With DFT-PBEsol, we obtain for the (100) face of TiPtSi₂ (titanium platinum silicide) (space group Pmn2₁, orthorhombic) (d_slab = 6.0 Å) a surface energy of 1.3 J/m^2.
With DFT-PBE, we obtain for the (100) surface of GeSi5 (space group Imm2) (7.8 Å film, hydrogen-capped) (remark: doubtful: it includes the strain energy of another functional's geometry) an excess energy per unit surface area vs. the bulk and free H₂ molecules of 0.133 J/m^2.
Calculations on the (0001) face of hcp Hf (space group P6₃/mmc, hexagonal) (d_slab = 17.7 Å) with DFT-PBEsol (remark: doubtful: it includes the strain energy of another functional's geometry) yield a surface energy of 1.9 J/m^2.
Calculations on bcc Fe (space group Im-3m) with DFT-PBE yield a D(E) averaged from about 0.4 eV below to about 0.4 eV above EF of 0.935 states/eV per atom, a spin polarization near EF of 32.11 % and a max. atomic spin moment ms of 2.236 μ_B. In the lab, it shows an ordered moment of 2.18 μB (for Fe, spin moment, 3d plus 4s, neutron diffraction).
With PET-OMAD-S+D3(BJ) (machine-learned potential), we obtain for the (112̄0) face of CdPbSeTe (space group P3m1, trigonal) (d_slab = 11.6 Å) a surface energy of 0.4 J/m^2.
Calculations on a sheet of As2Se3 (space group C2/m) (1 layer) with HSE03 yield an E_vac − E_CBM of 4.3 eV.
Calculations on the (010) face of HfO₄Si (space group Cmmm, orthorhombic) (d_slab = 9.8 Å) with rSCAN yield a computed Eg of 1.6 eV. In the lab, bulk HfO4Si (amorphous) shows a band gap of 6.0 eV.
Calculations on galena (PbS) (space group Fm-3m) with HSE06@PBE yield a computed largest gap near EF of 0.900 eV and a computed ε(lowest unoccupied) − ε(highest occupied) of 0.900 eV. When it is measured, the band gap is 0.4 eV (galena).
With WC, we obtain for the (112̄0) face of LaYO₃ (lanthanum yttrium oxide) (space group P3m1, trigonal) (d_slab = 3.8 Å) (remark: doubtful: it includes the strain energy of another functional's geometry) a surface energy of 1.1 J/m^2.
With revPBE, we obtain for Au replacing Mg (12-fold site) in Mg₂In intermetallic (space group P6̄2m, hexagonal) (doped with 16.7% gold) a D(E) averaged from about 0.4 eV below to about 0.4 eV above EF of 0.367 states/eV per atom.
With r2SCAN+rVV10, we obtain for ZrCo₆Si₆ (zirconium cobalt silicide) (space group P6/mmm, hexagonal) (remark: doubtful: it includes the strain energy of another functional's geometry) a heat of formation of -0.5 eV atom⁻¹.
With DFT (LDA), we obtain for CdP₂ (cadmium phosphide) (space group I4₁22, tetragonal) a Γ-point frequency of the computational cell's topmost phonon branch of 452.2 cm^-1.
Calculations on the (010) face of nisbite (NiSb₂) (d_slab = 6.3 Å) with DFT-PBEsol yield a D(E) averaged from about 0.2 eV below to about 0.2 eV above EF of 0.906 states/eV per atom.
With SCAN, we obtain for the (110) face of B1 CsI (d_slab = 8.1 Å) an E_vac − E_CBM of 1.3 eV. Measurements on CsI (Pm-3m) find an electron affinity of 0.1 eV.
With DFT-PBEsol, we obtain for the (111) surface of Mg3Sn (space group Pm-3m) (12.8 Å film) (remark: doubtful) a D(E) averaged from about 0.2 eV below to about 0.2 eV above EF of 0.360 states/eV per atom.
With WC, we obtain for chalcopyrite AgGaS₂ (space group I4̄2d, tetragonal) a computed Eg of 0.9 eV. As measured, it has a band gap of 2.55 eV (chalcopyrite).
With MACE-MPA-0+D3(BJ) (machine-learned potential), we obtain for the neutral Se vacancy (site 1 of 4) in ordered In₀.₇₅Ga₀.₂₅Se (space group P3m1, trigonal) (supercell size: 32 atoms, reference: pure elements) an E_f of 2.2 eV.
With PBE+D3(BJ), we obtain for BiSbSe₃ (space group Cm, monoclinic) a lattice parameter along the a axis of 14.64 angstrom, a b lattice parameter of 3.997 angstrom, a cell parameter along the c axis of 9.148 angstrom, a D_calc of 7.061 g/cm3, an average distance from each atom to its closest neighbor of 2.719 angstrom and a cell angle beta (conventional cell) of 93.96 degrees.
With r2SCAN+rVV10, we obtain for wurtzite AlP (space group P63mc) an average volume per atom of 20 Å³/atom.
With HSE06@PBE, we obtain for a sheet of WS₂ (tungsten sulfide) (space group P6₃/mmc, hexagonal) (2 monolayers) an E_vac − E_CBM of 3.6 eV. When WS2 (R3m) is measured, the electron affinity is 3.62 eV (film, 1 layer, inverse photoemission with UPS).
Calculations on a neutral Sr vacancy in double perovskite Sr2AlTaO6 (space group Fm-3m) (40-atom cell, from the pure elements) with DFT-PBEsol yield an E_f of 8.6 eV.
Calculations on rhombohedral FLaO with DFT-r2SCAN yield a lattice parameter along the a axis of 4.049 angstrom, a cell parameter along the c axis of 20.22 angstrom, a D_calc of 6.036 g/cm3, an average distance from each atom to its closest neighbor of 2.466 angstrom and a shortest interatomic distance of 2.408 angstrom. As measured, it has a = 4.051, c = 20.213 Å (β). As measured, FLaO (phase not stated) has a density of 6.02 g/cm³.
With DFT-PBE, we obtain for a (001) film of Ni₃In₂Sb₂ (nickel indium antimonide) (roughly 10 angstroms thick, using the ordered phase's crystallographic axes, outermost nickel atoms replaced by gold) a computed Eg of 0.0 eV.
With DFT-r2SCAN, we obtain for Ta replacing Zr (4-fold site) in GeO₈Zr₃ (space group I4̄2m, tetragonal) (1-in-6 replacement) a lattice parameter along the a axis of 5.014 angstrom, a cell parameter along the c axis of 10.47 angstrom, an average nearest-neighbor distance at the 4-coordinate dopant site of 1.976 angstrom and a per-atom volume change ΔV/V0 of -0.449 %.
With DFT-PBEsol, we obtain for neutral O in an interstitial position in ordered Hf₀.₅Zr₀.₅N (space group P6̄m2, hexagonal) (36-atom supercell) a D(E) averaged from about 0.4 eV below to about 0.4 eV above EF of 0.248 states/eV per atom.
Calculations on the (100) surface of ZnO (space group P42/mnm) (8.4 Å film) with DFT-PBE yield an E_vac − E_CBM of 4.5 eV. In the lab, ZnO (phase not stated) shows an electron affinity of 4.1 eV (from conduction band level relative to vacuum).
With PET-MAD-S 1.6 (machine-learned potential), we obtain for Ta₂NbTe₆ (tantalum niobium telluride) (space group C2/m, monoclinic) an average volume per atom of 28 Å³/atom.
Calculations on the (311) face of body-centered cubic Sr (d_slab = 5.1 Å) with DFT-PBEsol (remark: doubtful) yield a D(E) averaged from about 0.2 eV below to about 0.2 eV above EF of 1.095 states/eV per atom.
With DFT (LDA), we obtain for the (100) face of InGa₂P₃ (indium gallium phosphide) (space group I4̄m2, tetragonal) (d_slab = 7.9 Å) an E_vac − E_CBM of 4.4 eV.
With PET-OMat-S (machine-learned potential), we obtain for the (101̄0) face of NiAs-type CrSb (d_slab = 6.8 Å) a surface energy of 0.9 J/m^2.
With DFT-PBEsol, we obtain for the (112̄0) face of C₂GePb₃ (space group P3m1, trigonal) (d_slab = 4.0 Å) (remark: doubtful: it includes the strain energy of another functional's geometry) a surface energy of 0.6 J/m^2.
With DFT-PBE, we obtain for the (112̄0) face of ordered Mg₀.₅Hg₀.₅S (space group R3m, rhombohedral) (d_slab = 4.1 Å) a surface energy of 0.2 J/m^2.